DFT results

* H4MnSOCl2 (C2): SCAN (remark: doubtful: it includes the strain energy of another functional's geometry) ΔHf -0.92 eV per atom
* TaAl (P63/mmc): PBEsol ΔHf -0.18 eV per atom [observed: TaAl (phase not stated): formation enthalpy -19.2 kcal/mol (298 K)]
* Ti3CrCuTe8 (R3m): SevenNet-l3i5 (machine-learned potential) ΔHf -0.54 eV per atom
* ordered InP0.125As0.875 (R3m): BEEF-vdW ΔHf -0.22 eV per atom
* Co2Al5 (P63/mmc): MACE-MPA-0 (machine-learned potential) ΔHf -0.45 eV per atom [observed: formation enthalpy -294 kJ/mol, or -0.435 eV/atom (ε)]
* ZrGeSeTe3 (Cmc21): rVV10 ΔHf -0.56 eV per atom
* stannite Cu2CdGeS4: LDA ΔHf -0.51 eV per atom
* Li3Ag8 (C2/m): PBEsol ΔHf -0.14 eV per atom
* Nb2ZnAl3 (P63/mmc): r2SCAN+SOC ΔHf -0.41 eV per atom
* TiAu2Zn2 (Cmcm): rev-vdW-DF2 (remark: doubtful: it includes the strain energy of another functional's geometry) ΔHf -0.29 eV per atom
* ScSb (P63/mmc): PBEsol ΔHf -0.99 eV per atom [observed: ScSb (Fm-3m): formation enthalpy -224 kJ/mol (298 K, direct synthesis calorimetry)]
* LaGaSe2 (Pmc21): MS0 (remark: doubtful: it includes the strain energy of another functional's geometry) ΔHf -1.45 eV per atom
* PtPdS4 (C2/m): r2SCAN+D3(BJ) ΔHf -0.40 eV per atom
* Sc6Ag5Sn (Immm): r2SCAN+D3(BJ) ΔHf -0.38 eV per atom
* ScHfAg (Pnma): PBEsol ΔHf -0.12 eV per atom
* CaMgIn (P-62m): r²SCAN ΔHf -0.42 eV per atom
* Zr6AlGaN2 (Amm2): PBEsol ΔHf -1.14 eV per atom
* Mg2ZnCdS4 (Cm): r²SCAN ΔHf -1.26 eV per atom
* ordered W2.5Mo0.5Ni (P-4m2): PBEsol ΔHf 0.10 eV per atom
* CsRbPtBi2 (Cmcm): r2SCAN+rVV10 (remark: doubtful: it includes the strain energy of another functional's geometry) ΔHf -0.46 eV per atom
* Hg3S2Se (P3m1): r2SCAN+D4 ΔHf -0.25 eV per atom
* Rb2LiHgF6 (Fm-3m): SevenNet-0 (machine-learned potential) ΔHf -2.18 eV per atom
* TaVN (Cm): MACE-MPA-0 (machine-learned potential) ΔHf -0.86 eV per atom
* La3IrPt (C2/m): r2SCAN+SOC (remark: doubtful: it includes the strain energy of another functional's geometry) ΔHf -0.86 eV per atom
* NbPd2 (I4/mmm): LDA (remark: doubtful: it includes the strain energy of another functional's geometry) ΔHf -0.39 eV per atom
* CdHg2SeTe2 (Imm2): LDA (remark: doubtful: it includes the strain energy of another functional's geometry) ΔHf -0.23 eV per atom
* La3AuS6 (P-1): r2SCAN+SOC (remark: doubtful: it includes the strain energy of another functional's geometry) ΔHf -1.89 eV per atom
* BaO (P63/mmc): HSE06 ΔHf -2.54 eV per atom [observed: BaO (Fm-3m): formation enthalpy -133.5 kcal/mol (298 K)]
* Mg5Pt6In (Immm): optPBE-vdW ΔHf -0.84 eV per atom
* V3FeN (Cmcm): HSE06 ΔHf -0.38 eV per atom
* ZrNi5Al4 (P4/mmm): PBEsol ΔHf -0.61 eV per atom
* Sc8MnFeAl6 (I4/mmm): mBEEF (remark: doubtful: it includes the strain energy of another functional's geometry) ΔHf -0.39 eV per atom